Formula & Space group & System & Functional & Remark & Result & measured \\
\hline
C$_{6}$H$_{12}$Se$_{2}$ & P-1, no. 2 & - & HSE06+D3(BJ) & - & calculated lowest direct bandgap 2.868 eV & - \\
AuLa$_{3}$N$_{3}$ & P4/mmm, no. 123 & +0.75% uniaxial strain along [100] & HSE06 & - & density of states N(E) averaged over approximately E$_{F}$ ± 0.2 eV 0.223 states/eV per atom; elastic strain energy 0.498 meV atom⁻¹; applied uniaxial stress (σ > 0 for tension) 1.208 GPa & - \\
C$_{6}$Ti$_{2}$V$_{3}$W & P-3m1, no. 164 & on the lattice of Ta3WTi2C6 & r2SCAN & - & mean nearest-neighbor separation 2.187 Å; average distance from the V site to its 6 nearest neighbors 2.180 Å & - \\
W6InSn & Pm-3 & - & HSEsol & - & calculated band gap 0.00 eV & - \\
CNTi$_{2}$ & P3m1, no. 156 & - & WC & doubtful: it includes the strain energy of another functional's geometry & ΔE relative to the P-3m1 ordered structure (33% unlike pairs) 7.038 meV atom⁻¹ & - \\
GeHfTa & P4/nmm, no. 129 & at 5 GPa & PBEsol & - & cell volume per atom 17.4 Å^3/atom & - \\
Ni$_{5}$Pt$_{3}$ & R3m, no. 160 & no spin & r2SCAN & - & length of lattice vector a 2.658 Å; unit-cell edge length c 49.43 Å; density ρ 14.48 g/cm³; mean nearest-neighbor separation 2.505 Å & - \\
Fe3Ni5 & R-3m & - & PBEsol & - & elastic constant C$_{13}$ 112.0 GPa; elastic constant C$_{33}$ 428.2 GPa; elastic constant C$_{44}$ 83.95 GPa; maximum atom-resolved spin moment 2.487 μB; polycrystalline Poisson's ratio ν (Hill average) 0.300; longitudinal wave speed c$_{L}$ in a polycrystal 6.168 km/s & - \\
AsMn$_{2}$PPt$_{10}$ & I4/mmm, no. 139 & spins alternating (101) planes & rMS-RPBEl & - & density of states N(E) averaged over approximately E$_{F}$ ± 0.4 eV 0.551 states/eV per atom; maximum atom-resolved spin moment 4.152 μB & - \\
Co$_{4}$Ga$_{2}$MgV & P4/mmm, no. 123 & - & PBEsol+DMFT & - & largest paramagnetic-state d-shell local moment at long times 0.287 μB; largest instantaneous d-shell magnetic moment 1.771 μB; QP mass enhancement 1.573 & - \\
Ba$_{2}$CrNbO$_{6}$ & Fm-3m, no. 225 & - & r2SCAN+rVV10 & not the ground state & electron effective mass 0.60 m₀ & - \\
Co$_{4}$MoTi$_{5}$ & P4/mmm, no. 123 & - & SevenNet-0 (machine-learned potential) & without LO-TO splitting & highest optical phonon frequency at Γ 233 cm^-1 & - \\
Mn$_{2}$NiPdPt$_{2}$Ru$_{2}$ & C2/m, no. 12 & - & LDA & - & density of states N(E) averaged over approximately E$_{F}$ ± 0.2 eV 1.256 states/eV per atom; degree of spin polarisation around E$_{F}$ 32.57 %; maximum atom-resolved spin moment 2.887 μB & - \\
Al$_{5}$As$_{4}$Sb & I-4, no. 82 & - & PBEsol & - & polycrystalline shear wave velocity 3.097 km/s; Debye temperature Θ$_{D}$ from the average sound velocity 355.3 K & - \\
HfPd$_{3}$ & Pm-3m, no. 221 & - & HSE06 & - & cell volume per atom 15.7 Å^3/atom & HfPd3 (P63/mmc): volume = 15.57 Å³/atom (diffraction) \\
Ba$_{2}$BiO$_{6}$Ta & C2/m, no. 12 & - & PBEsol & - & density ρ 8.086 g/cm³; mean nearest-neighbor separation 2.167 Å; length of lattice vector a 10.42 Å; unit-cell parameter b 6.019 Å; unit-cell edge length c 6.099 Å; interaxial angle β in the conventional cell 125.2 ° & - \\
Cu$_{2}$FePt$_{3}$ & P4/mmm, no. 123 & - & r2SCAN & - & ΔH$_{f}$ -0.23 eV per atom & - \\
LaBi & P4/mmm & at 4.5 GPa & HSE06 & - & density of states N(E) averaged over approximately E$_{F}$ ± 0.2 eV 0.440 states/eV per atom & - \\
Rh$_{7}$Ti & Fm-3m, no. 225 & +2% biaxial strain in the (110) plane, other dimensions held & SevenNet-l3i5 (machine-learned potential) & - & elastic strain energy 18.90 meV atom⁻¹; average in-plane normal stress (+ tensile, − compressive) 9.982 GPa & - \\
As$_{2}$LaMg$_{2}$ & P-3m1, no. 164 & - & mBEEF & - & density of states N(E) averaged over approximately E$_{F}$ ± 0.2 eV 0.383 states/eV per atom & - \\
AuLaSi & P6$_{3}$mc, no. 186 & on the lattice of LaAuGe & PBEsol & doubtful: the average over energy may be far from the value at the Fermi level itself, and can even change the other way & density of states N(E) averaged over approximately E$_{F}$ ± 0.2 eV 0.519 states/eV per atom & - \\
MgSe$_{3}$Sr$_{2}$ & Immm, no. 71 & - & WC & - & hole conductivity effective mass (directional harmonic mean) 0.390 m₀ & - \\
Nb2O5 & C2/m & - & rSCAN & doubtful: a label or description may not fit the structure that was computed & hole conductivity effective mass (directional harmonic mean) 1.224 m₀ & - \\
AgAlS2 & Amm2 & - & HSEsol & - & calculated band gap 0.73 eV & AgAlS2 (I-42d): band gap = 3.13 eV (single crystal, room-temperature gap) \\
C9H5N & P-1 & at 1 GPa & r2SCAN+D3(BJ) & - & softest optical mode frequency at q = 0 (negative if unstable) 34.53 cm^-1 & - \\
Mo$_{2}$Se$_{4}$Te$_{2}$W & P3m1, no. 156 & - & r2SCAN+D3(BJ) & - & cell volume per atom 22.7 Å^3/atom & - \\
In$_{3}$Pd$_{4}$Y$_{2}$ & P-3m1, no. 164 & - & HSE06 & doubtful: it includes the strain energy of another functional's geometry & ΔH$_{f}$ -0.90 eV per atom & - \\
Ga$_{2}$N$_{3}$P$_{3}$Sb$_{4}$ & P3m1, no. 156 & - & HSE06 & - & density of states N(E) averaged over approximately E$_{F}$ ± 0.4 eV 0.317 states/eV per atom & - \\
O$_{6}$Pd$_{2}$Zr & P-31m, no. 162 & - & PBEsol & without LO-TO splitting & highest optical phonon frequency at Γ 718 cm^-1 & - \\
C$_{5}$Si$_{4}$Zr & P3m1, no. 156 & - & GFN1-xTB (tight binding) & - & hole conductivity effective mass (directional harmonic mean) 1.306 m₀ & - \\
NbS$_{2}$ & P6$_{3}$mc, no. 186 & - & TPSS & - & density of states N(E) averaged over approximately E$_{F}$ ± 0.2 eV 0.612 states/eV per atom & - \\
S$_{2}$Sb$_{4}$Se & R-3m, no. 166 & - & r2SCAN+rVV10 & - & VRH shear modulus G 21.06 GPa; Hill Young's modulus E$_{H}$ 53.22 GPa; elastic constant C$_{11}$ 92.37 GPa; elastic constant C$_{12}$ 33.30 GPa; elastic constant C$_{13}$ 26.58 GPa; elastic constant C$_{33}$ 32.55 GPa & - \\